First-principles data

Q: What does hybrid DFT (HSE06) give for tetragonal Al2Ru3Ta(110) surface [#123] (slab thickness = 6.5 Å)?
A: The work function is 4.73 eV.

Task: estimate the DFT (r2SCAN) result for In(Ga) in hexagonal Ga2Ti6P [#189] (site fraction 1/6).
Answer: lattice constant a 6.993 Å, lattice constant c 3.434 Å, mean distance from the doped site to its 9 nearest neighbours 2.791 Å and change in volume per atom 1.758 %

Q: What does DFT (PBEsol) give for tetragonal Ni4PtFe4Mn [#99]?
A: The net magnetic moment is 1.47 μB/atom.

Task: estimate the hybrid DFT (HSE06) result for F substituting for O (site 2 of 2) in LiBiZr2O6 [R3] (8.33% F).
Answer: calculated widest gap near the Fermi level 1.946 eV, calculated gap between filled and empty levels 1.230 eV, net spin moment of the cell 1 μB and largest spin moment on one atom 0.194 μB

Q: What does DFT-LDA give for Ti4O5 [I4/m]?
A: The density of states within about 0.4 eV of the Fermi level is 0.502 states/eV per atom.

Q: What does DFT (PBEsol) give for MgScCuZn [F-43m]?
A: The density of states within about 0.4 eV of the Fermi level is 0.504 states/eV per atom.

Q: What does DFT (PBEsol) give for a neutral N interstitial in LaY3Te4 [Cmmm] (48-atom cell)?
A: The density of states within about 0.4 eV of the Fermi level is 0.577 states/eV per atom.

Task: estimate the PET-OMat-S (machine-learned potential) result for Ti9AlGa5 [Cm].
Answer: volume 16.3 Å³/atom

Q: What does DFT (r2SCAN) give for trigonal ordered Sr2.5Ca0.5Zn2Ga [#156]?
A: The formation energy is -0.26 eV/atom.

Q: What does WC give for monoclinic ordered Mg0.125Cd0.625Hg0.25Se [#8] (remark: doubtful: the gap is so narrow that the bands may be inverted)?
A: The mean electron effective mass is 0.03 m_e.

Task: estimate the SOGGA result for Ru(In) in tetragonal BiIn [#129] (site fraction 1/16) (remark: doubtful: it includes the strain energy of another functional's geometry).
Answer: substitution energy 1.29 eV

In experiments on undoped MnO2 (P42/mnm), the band gap is 0.26 eV (powder).
Task: estimate the hybrid DFT (HSE06) result for F(i)^0 in spinel MnO2 (24-atom supercell) (remark: not the ground state).
Answer: calculated widest gap near the Fermi level 2.248 eV, calculated gap between filled and empty levels 2.248 eV, net spin moment of the cell 25 μB and largest spin moment on one atom 2.845 μB

Q: What does MVS give for monoclinic AlCsSe2(001) surface [#15] (slab thickness = 16.6 Å)?
A: The electron affinity is 1.79 eV.

Task: estimate the DFT (r2SCAN) result for a two-dimensional crystal of trigonal Nb2Se3 [#156] (1 monolayer).
Answer: density of states within about 0.2 eV of the Fermi level 0.452 states/eV per atom

Q: What does AM05 give for monoclinic TlKMg2Cs2Te4 [#8]?
A: The volume is 41.6 Å³/atom.

Q: What does DFT (r2SCAN) give for a two-dimensional crystal of rhombohedral ZrSnO3 [#148] (1 monolayer) (remark: doubtful: it includes the strain energy of another functional's geometry)?
A: The formation energy is -2.66 eV/atom.

Q: What does sX-LDA give for Y(Na)^0 (site 2 of 2) in rhombohedral YNa2KCl6 [#146] (30-atom supercell)?
A: The calculated widest gap near the Fermi level is 5.404 eV and the calculated gap between filled and empty levels is 0.365 eV.

Task: estimate the DFT (PBEsol) result for tetragonal Al2CoFeMn2 [#99].
Answer: net magnetic moment 0.61 μB/atom

Q: What does BEEF-vdW give for Al substituting for V in tetragonal zircon BiVO4 [I41/amd] (1 in 6)?
A: The calculated widest gap near the Fermi level is 2.435 eV and the calculated gap between filled and empty levels is 0.000 eV.

Task: estimate the rVV10 result for a two-dimensional crystal of trigonal Sb2Te3 [#164] (3 monolayers).
Answer: ionization energy 4.92 eV

Q: What does DFT (PBEsol) give for monoclinic Sn6Mg5Ca [#12]?
A: The lowest optical phonon at the zone centre (negative if imaginary) is 37.19 cm⁻¹.

Task: estimate the DFT (r2SCAN) result for rhombohedral CsClF6(11-20) surface [#148] (slab thickness = 15.8 Å).
Answer: mean distance to the nearest neighbour 1.950 Å, distance between the film's outermost nuclei 14.58 Å and shortest distance between two atoms 1.740 Å

Task: estimate the vdW-DF-cx result for V(Se)^0 (site 6 of 7) in monoclinic W3TaSSe7 [#8] (24-atom supercell) (remark: doubtful: the cells may differ in a second way, such as a distortion that only some of them made, so their differences needn't come from the stated change).
Answer: density of states within about 0.4 eV of the Fermi level 0.310 states/eV per atom

Task: estimate the r2SCAN+SOC result for rhombohedral Au2MgCa [#166] (remark: doubtful: it includes the strain energy of another functional's geometry).
Answer: formation energy -0.70 eV/atom

Q: What does hybrid DFT (HSE06) give for monoclinic V2Ti3C5 [#12]?
A: The density of states within about 0.2 eV of the Fermi level is 0.252 states/eV per atom.

In experiments on CaF2 (Pnma), a = 6.018, b = 3.614, c = 7.023 Å (single crystal, single-crystal X-ray diffraction, on the paper's own axes).
Task: estimate the hybrid DFT (HSE06) result for CaF2 [Pnma].
Answer: lattice constant a 5.961 Å, lattice constant b 3.608 Å and lattice constant c 7.015 Å

Q: What does hybrid DFT (HSE06) give for V(N)^0 (site 2 of 5) in monoclinic WNb5CN5 [#8] (36-atom supercell, referenced to the pure elements) (remark: doubtful: it includes the strain energy of another functional's geometry)?
A: The formation energy is 3.05 eV.

Q: What does hybrid DFT (HSE06) give for hexagonal ordered LaNiGe0.5Si0.5(11-20) surface [#187] (slab thickness = 4.1 Å)?
A: The work function is 3.68 eV.

Task: estimate the hybrid DFT (HSE06) result for corundum-type Ti2O3 [R-3c].
Answer: density of states within about 0.4 eV of the Fermi level 0.009 states/eV per atom

Task: estimate the hybrid DFT (HSE06) result for V(Al)^0 (8-fold site) in tetragonal Al3AgCo2 [#123] (24-atom supercell, referenced to the pure elements) (remark: doubtful: it includes the strain energy of another functional's geometry).
Answer: formation energy 3.19 eV

Task: estimate the DFT (r2SCAN) result for tetragonal Au2Ta3 [#139].
Answer: elastic Debye temperature 261.8 K

Q: What does rSCAN give for CsRbH2Br4 [I422] (remark: doubtful: it includes the strain energy of another functional's geometry)?
A: The formation energy is -1.26 eV/atom.